NbBi2O6 (Pbca): calculated and measured properties

### Volume
| source | value | notes |
|---|---|---|
| r²SCAN | 13.66 Å³/atom | calculated |
| CHGNet 0.3.0 (machine-learned potential) | 14.5 Å³/atom | calculated |
| SevenNet-l3i5 (machine-learned potential) | 14.42 Å³/atom | calculated |
| GGA-PBEsol | 13.47 Å³/atom | calculated |
| expt. | 13.63 Å³/atom | 295 K, diffraction |